| compound | space group | case | expt. | functional | remark | magnetization M [μ_B/atom] |
|---|---|---|---|---|---|---|
| orthorhombic MoFe2B4 | Immm | +2.25% biaxial strain parallel to (100) | - | GGA-PBE | - | 0.21 |
| rhombohedral Li3Ni3AgO8 | R-3m | - | - | GGA-PBEsol | - | 0.18 |
| tetragonal ordered Al0.5In0.5Co3N | P4/mmm | at the lattice parameters of ScCo6InN2 | - | GGA-PBE | - | 0.51 |
| rhombohedral TiBiFe2O6 | R3 | ε_[0001] = -1.5%, uniaxial | - | GGA-PBEsol | not the ground state | 0.90 |
| hexagonal NbCrN2 | P-6m2 | at the lattice parameters of NbVN2 | - | LAK | - | 0.25 |
| tetragonal MnO2 | P42nm | - | - | LDA | - | 0.00 |
| trigonal VPbSSe3 | P3m1 | - | - | PBE+D3(BJ) | - | 0.19 |
| tetragonal Pb2RuTiO6 | I4/m | - | - | RPBE | - | 0.20 |
| double perovskite La2CrFeO6 | R-3 | ε_[0001] = -3%, uniaxial | - | GGA-PBE | not the ground state | 0.75 |
| rhombohedral Ba3Cr2O8 | R-3m | - | - | GGA-PBE | - | 0.15 |
| trigonal CaCr2PAs | P3m1 | under 4 GPa | - | GGA-PBEsol | - | 0.06 |
| CoF2 | P42/mnm | - | - | HSEsol | - | 0.00 |
| Li2VNiS4 | C2/m | - | - | GGA-PBEsol | - | 0.08 |
| monoclinic Ca2MnP2 | Cm | - | - | GGA-PBE | - | 0.20 |
| orthorhombic Fe3CoPdAu | Amm2 | at the lattice parameters of Fe3CoPdNi | - | GGA-PBE | - | 1.66 |
| monoclinic CsYCoF6 | P21/m | - | - | PBE+U | - | 0.33 |
| cubic La5Co3Al2 | I213 | - | - | GGA-PBE | - | 0.00 |
| tetragonal NaMnAs | P4/nmm | -2.4% biaxial strain parallel to (110) | - | GGA-PBE | - | 0.00 |
| Pb2FeNbO6 | Amm2 | - | - | rSCAN | - | 0.49 |
| orthorhombic HfNbTi2O8 | Cmm2 | - | - | r²SCAN | - | 0.08 |
| LaBi3Fe4O12 | Pm | - | - | PBE+U | - | 0.00 |
| tetragonal Mn2Sb | - | ε_[001] = +3%, uniaxial | unstrained Mn2Sb (tetragonal, P4/nmm): saturation moment per atom 0.627 μB | r²SCAN | - | 0.00 |
| cubic VFe | Pm-3m | - | net moment 0.41 μB/atom (roughly) | GGA-PBEsol | - | 0.37 |
| trigonal CrCdSTe | P3m1 | ε_[1-100] = -0.5%, uniaxial | - | GGA-PBE | - | 0.90 |
| orthorhombic ScFeAl | Amm2 | - | - | GGA-PBE | - | 0.47 |
| tetragonal Bi2FeAlO6 | P4/mmm | under 1.5 GPa | - | optB88-vdW | doubtful | 0.15 |
| CrTe2 | - | sheet | - | PW91 | not the ground state | 0.78 |
| trigonal HfVPtSe6 | P3m1 | - | - | PBE+D3(BJ) | - | 0.13 |
| tetragonal ThMn2Si2 | I4/mmm | - | - | GGA-PBEsol | not the ground state | 0.69 |
| ScFePd | Imma | - | - | revPBE | - | 0.72 |
| tetragonal Ru2Co2Cu3Al7 | P4mm | under 3 GPa | - | GGA-PBE | - | 0.02 |
| trigonal VSnSe4 | P-3m1 | - | - | LDA | - | 0.18 |